Rb2ZrF6 (P-3m1)
functional: DFT-HSE06
magnetic moment per atom: 0.00 μB per atom

CaFeO3 (P21/m)
functional: r2SCAN+U
maximum on-site magnetic moment: 3.28 Bohr magnetons
magnetization: 0.00 T
energetic preference for ferromagnetism over the lowest-lying alternative ordering: -57 meV per magnetic atom
lab value: CaFeO3 (Pnma): ordered moment = 3.5 μB (for Fe, the larger of two Fe moments, in a spiral model, at 15 K, by neutron diffraction, on a powder)

Cs3LuBr6 (P21/c)
functional: DFT-PBE
formation energy per atom: -1.87 eV per atom

LiI (P-3m1)
functional: r2SCAN+rVV10
average volume per atom: 32.0 Å³ per atom
lab value: LiI (Fm-3m): volume = 27.00 Å³/atom (diffraction)

Sm2MnN3 (Immm)
functional: DFT-PBE
average volume per atom: 13.7 Å³ per atom

Cs4BaS3 (Pm), no spin
functional: DFT-r2SCAN
formation energy per atom: -1.45 eV per atom

TlHg2AsBr2 (I-42d)
functional: r2SCAN+rVV10
average volume per atom: 30.9 Å³ per atom

TlPtAuS2 (Pnma)
functional: r2SCAN+rVV10
calculated bandgap energy: 0.39 eV

Tl5Co2Cl10 (P2)
functional: r2SCAN+U
density: 4.65 g cm⁻³

calcite-type SrCO3 (R-3c)
functional: DFT-HSE06
calculated bandgap energy: 6.49 eV

YRh4B4 (P42/nmc)
functional: DFT-PBE
calculated bandgap energy: 0.00 eV
lab value: band gap = 0 eV (CeCo4B4 type, a metal, no gap)

Pt4AlSi (P4/nmm)
functional: DFT-r2SCAN
phonon-limited resistivity at 300 K along the most conductive direction (r2SCAN): 2.66 μΩ·cm
ρ_max/ρ_min over crystal directions in r2SCAN: 1.15
r2SCAN electron-phonon resistivity at 77 K in the Ziman approximation: 0.46 μΩ·cm
temperature coefficient of resistivity (TCR) due to electron-phonon scattering at 300 K, calculated with r2SCAN: 0.371 % per K
r2SCAN Drude scattering time τ at 300 K: 45.4 fs
unscreened plasma frequency ωp from the r²SCAN functional: 6.24 eV

TaPO2N2 (Cc)
functional: r2SCAN+rVV10
formation energy per atom: -1.66 eV per atom

Ra2SiS4 (Pnma)
functional: r2SCANh
calculated min. direct gap: 4.27 eV
calculated electronic band gap Eg with SOC included: 4.25 eV
density: 4.97 g cm⁻³
E_compound − E_competing phases: 16 meV atom⁻¹

MnNbSbO6 (Cmmm)
functional: r2SCAN+U
magnetic moment per atom: 0.00 μB per atom

K2PbCl6 (Fm-3m)
functional: HSEsol
formation energy per atom: -1.38 eV per atom

Tl2ReI6 (Fm-3m)
functional: r2SCAN+rVV10
density: 6.70 g cm⁻³
E_compound − E_competing phases: 13 meV atom⁻¹
cohesive energy Ec: 2.73 eV per atom

KTl3CrF5 (R-3m)
functional: r2SCAN+U
formation energy per atom: -1.80 eV per atom

Ba3Ni4Sb6 (C2/m)
functional: DFT-PBE
average volume per atom: 26.8 Å³ per atom

Ba2Cu2CdS4 (P-4m2)
functional: DFT-r2SCAN
density: 5.31 g cm⁻³
E_compound − E_competing phases: 55 meV atom⁻¹
cohesive energy Ec: 4.05 eV per atom

CaEu4N3 (C2/m)
functional: DFT-r2SCAN
calculated bandgap energy: 0.00 eV

Gd2Au3Bi3 (Imm2)
functional: DFT-r2SCAN
magnetic moment per atom: 0.00 μB per atom

CuBe2BS4 (Pmn21)
functional: DFT-PBE
average volume per atom: 14.4 Å³ per atom

Pb2NiTeO6 (C2/m)
functional: DFT-r2SCAN
magnetic moment per atom: 0.00 μB per atom

Hg4CdO4 (C2/m)
functional: r2SCAN+rVV10
density: 10.82 g cm⁻³
E_compound − E_competing phases: 24 meV atom⁻¹
cohesive energy Ec: 2.32 eV per atom

KBO2 (I-42d)
functional: DFT-PBE
density: 3.31 g cm⁻³
E_compound − E_competing phases: 277 meV atom⁻¹
cohesive energy Ec: 5.36 eV per atom
lab value: KBO2 (R-3c): density = 2.3 g/cm³ (298 K)

pyrite-type MgTe2
functional: DFT-HSE06
calculated min. direct gap: 1.89 eV

CoO(OH) (R3m)
functional: DFT-r2SCAN
density: 4.97 g cm⁻³
E_compound − E_competing phases: -26 meV atom⁻¹
cohesive energy Ec: 4.43 eV per atom
lab value: CoO(OH) (heterogenite, R-3m): density = 4.931 g/cm³ (calculated from X-ray cell)

Li9Mg7N8 (F-43m)
functional: DFT-r2SCAN
average volume per atom: 10.1 Å³ per atom

La2MoO4F (I4/m), no spin
functional: DFT-PBE
formation energy per atom: -3.08 eV per atom

NaMnF4 (P21/c)
functional: DFT-HSE06
average volume per atom: 13.2 Å³ per atom
lab value: volume = 12.78 Å³/atom (diffraction)

Li3SbO4 (P-1)
functional: DFT-HSE06
calculated bandgap energy: 3.73 eV